crystal	symmetry	system	method	result	experiment
Mg3Au intermetallic	P63/mmc	-	DFT-PBE	V/N 20.5 Å^3/atom	volume 19.72 Å³/atom (diffraction)
ordered Ge0.75Si0.25O2	P2	neutral V_O defect (site 3 of 4), 24-atom cell, from the pure elements	DFT-PBEsol	defect formation enthalpy ΔH_f 4.68 eV	-